Compound, Symmetry, Case, Functional, Remark, Result, experimental value
intermetallic SmMn4Al8, No. 139, -, DFT (r2SCAN), -, volume 15.7 Å³ per atom, -
LaGeBi, No. 63, -, "the Boltzmann equation for a metal (on r2SCAN's electron-phonon coupling, with PBEsol's spin-orbit correction)", -, "mean free path of electrons at 300 K in r2SCAN, with any correction for spin-orbit coupling 8.0 nm; phonon-limited resistivity at 300 K in r2SCAN, with any correction for spin-orbit coupling 34.23 μΩ cm; resistivity at 300 K of a square wire 8 nm wide in r2SCAN, with any correction for spin-orbit coupling 45.1 μΩ cm; Drude lifetime of the electrons at 300 K in r2SCAN, with any correction for spin-orbit coupling 10.9 fs; ratio of the highest to the lowest resistivity by direction 6.75; phonon-limited resistivity at 300 K along the best direction 22.09 μΩ cm", -
La5As4S, Immm, -, DFT (r2SCAN), -, "product of λ and the phonons' mean square energy in r2SCAN, with any correction for spin-orbit coupling 57 meV²; logarithmic mean energy of the phonons that couple in r2SCAN, with any correction for spin-orbit coupling 16.6 meV", -
Cu2Ga2Se3S, No. 5, "gap: HSE06, wavelength: 589, thickness: 500", "r2SCAN+rVV10 with independent particles and HSE06's gap, at long wavelengths", -, long-wave refractive index by independent particles 2.78; long-wave birefringence by independent particles 0.035, -
lead europium iodide (Pb2EuI6), No. 166, -, r2SCAN+rVV10, -, formation energy -1.10 eV per atom, -
intermetallic TiPtZn2, No. 216, -, DFT (r2SCAN), -, ratio of the second-greatest to the greatest of the three principal plasma energies 1; share of sunlight that a flat surface absorbs 45 %; transmittance of daylight through a film 10 nm thick 26 %; plasmonic quality −ε1/ε2 at 300 nm 0.00; reflectance at 300 nm 43 %; contrast of the reflectance between polarisations at 300 nm 0 points, -
Sr2Ga3Al, P-6m2, -, "r2SCAN, from the Fermi surface", -, mean plasma frequency 3.66 eV, -
nickel iridium oxide (NiIrO4), No. 65, -, r2SCAN+DMFT at 600 K, with mostly assumed scattering, paramagnet's electronic thermal conductivity at 600 K by DMFT 6.6 W/(m K), -
MgGeAs2, I-42d, temperature: 300, "Boltzmann equation in PET-MAD, on a structure that the potential relaxed and DFT didn't", -, "mean lattice thermal conductivity at 300 K by the Boltzmann equation in a learned potential 16.58 W/(m K); lattice thermal conductivity in its best direction at 300 K by the Boltzmann equation in a learned potential 17.07 W/(m K); lattice thermal conductivity in its worst direction at 300 K by the Boltzmann equation in a learned potential 16.34 W/(m K); ratio of the best direction's lattice thermal conductivity to the worst's at 300 K by the Boltzmann equation in a learned potential 1.04; mean lattice thermal conductivity with one isotope of each element at 300 K by the Boltzmann equation in a learned potential 16.97 W/(m K); mean width of the phonons, as a share of their frequency, at 300 K by the Boltzmann equation in a learned potential 0.60 %", -
Pb2TeO5, No. 15, -, hybrid DFT (HSE06), -, volume 14.9 Å³ per atom, volume = 14.66 Å³/atom (diffraction)
potassium palladium carbide (K2PdC2), No. 164, -, r2SCAN with spin-orbit coupling, -, spin splitting at the valence edge in r2SCAN 0.000 meV; linear coefficient of the valence edge's spin splitting in r2SCAN 0.00 eV Å; share of Rashba's pattern in the valence edge's spins in r2SCAN 0.00 %; spin splitting at the conduction edge in r2SCAN 0.000 meV; linear coefficient of the conduction edge's spin splitting in r2SCAN 0.00 eV Å, -
Ca6Mg2O, Fm-3m, -, DFT (r2SCAN), -, volume 29.8 Å³ per atom, -